DFT results

* In₂Te₃ in I4₁md, #109: r2SCAN+rVV10 (remark: without LO-TO splitting) highest zone-center phonon 205 cm-1
* Cu₂EuF₈Na in I422, #97: r2SCAN meta-GGA (remark: without LO-TO splitting) highest zone-center phonon 498 cm-1
* BaNbO₆V in P3, #143: r2SCAN meta-GGA (remark: without LO-TO splitting) highest zone-center phonon 814 cm-1
* GaO₄Ta in Cmmm, #65: r2SCAN meta-GGA (remark: without LO-TO splitting) highest zone-center phonon 838 cm-1
* PbBiVO5 in P-1: r2SCAN meta-GGA (remark: without LO-TO splitting) highest zone-center phonon 862 cm-1
* C₁₀Cs in Im3̄, #204: r2SCAN meta-GGA (remark: without LO-TO splitting) highest zone-center phonon 1512 cm-1 [lab value: C10Cs (Im-3): highest zone-centre phonon 1480.5 cm⁻¹ (film, highest Raman-active mode, Raman scattering)]
* ordered In₀.₂Ga₀.₈Sb in R3m, #160: r2SCAN+rVV10 (remark: without LO-TO splitting) highest zone-center phonon 225 cm-1
* AgBiSeTe in P6₃mc, #186: r2SCAN+rVV10 (remark: without LO-TO splitting) highest zone-center phonon 191 cm-1
* AgCr₄GaSe₈ in F4̄3m, #216: r2SCAN meta-GGA (remark: without LO-TO splitting) highest zone-center phonon 297 cm-1
* CrCl2 in Pnnm: r2SCAN+U (remark: without LO-TO splitting) highest zone-center phonon 342 cm-1
* Sr(OH)2·H2O in Pmc21: r2SCAN+rVV10 (remark: without LO-TO splitting) highest zone-center phonon 3775 cm-1
* FeNaO₈Se₂ in C2/m, #12: r2SCAN+U (remark: without LO-TO splitting) highest zone-center phonon 987 cm-1
* Cu2GeS3 in Imm2: r2SCAN meta-GGA (remark: without LO-TO splitting) highest zone-center phonon 397 cm-1
* NbO₅Ta in Cc, #9: r2SCAN meta-GGA (remark: without LO-TO splitting) highest zone-center phonon 959 cm-1
* F₄N₂Sn in P1̄, #2: r2SCAN+rVV10 (remark: has imaginary modes; without LO-TO splitting) highest zone-center phonon 2412 cm-1
* K2C4O2S2·2H2O in P21/c: r2SCAN+rVV10 (remark: without LO-TO splitting) highest zone-center phonon 3665 cm-1
* P₂Se₃ in P2₁/c, #14: r2SCAN+rVV10 (remark: without LO-TO splitting) highest zone-center phonon 398 cm-1
* AgBiF₄ in P4/mmm, #123: r2SCAN meta-GGA (remark: without LO-TO splitting) highest zone-center phonon 372 cm-1
* Rb3KTl2Cl6 in C2/m: r2SCAN+rVV10 (remark: without LO-TO splitting) highest zone-center phonon 153 cm-1
* NiSiY in Pnma, #62: r2SCAN meta-GGA (remark: without LO-TO splitting) highest zone-center phonon 340 cm-1
* CaC2-type C₂Sr: r2SCAN meta-GGA (remark: without LO-TO splitting) highest zone-center phonon 1905 cm-1 [lab value: highest zone-centre phonon 1852 cm⁻¹ (Raman)]
* KF·2H₂O in Pmc2₁, #26: r2SCAN+rVV10 (remark: without LO-TO splitting) highest zone-center phonon 3591 cm-1
* FeSSe in Pmn2₁, #31: r2SCAN meta-GGA (remark: without LO-TO splitting) highest zone-center phonon 405 cm-1
* IrTi in P4/mmm, #123: r2SCAN meta-GGA (remark: has imaginary modes; without LO-TO splitting) highest zone-center phonon 199 cm-1
* B2 AlRu: r2SCAN meta-GGA (remark: without LO-TO splitting) highest zone-center phonon 323 cm-1
* CdCu₂Se₄Si in I4̄2m, #121: r2SCAN meta-GGA (remark: without LO-TO splitting) highest zone-center phonon 406 cm-1
* H₁₀Mn₃N₄O₂S₈Sb₄ in P1̄, #2: r2SCAN+rVV10 (remark: without LO-TO splitting) highest zone-center phonon 3505 cm-1
* B₄H₁₆NaY in C222₁, #20: r2SCAN meta-GGA (remark: without LO-TO splitting) highest zone-center phonon 2582 cm-1
* NaYP2S6 in P-1: r2SCAN meta-GGA (remark: without LO-TO splitting) highest zone-center phonon 623 cm-1
* Fe3Pd5 in Cmmm: r2SCAN meta-GGA (remark: without LO-TO splitting) highest zone-center phonon 232 cm-1
* H₂O₁₀U₃ in P1̄, #2: r2SCAN meta-GGA (remark: without LO-TO splitting) highest zone-center phonon 3561 cm-1
* beta-C₂CuRb: r2SCAN meta-GGA (remark: without LO-TO splitting) highest zone-center phonon 1986 cm-1 [lab value: C2CuRb (P42/mmc): highest zone-centre phonon 1949 cm⁻¹ (powder, FT-Raman)]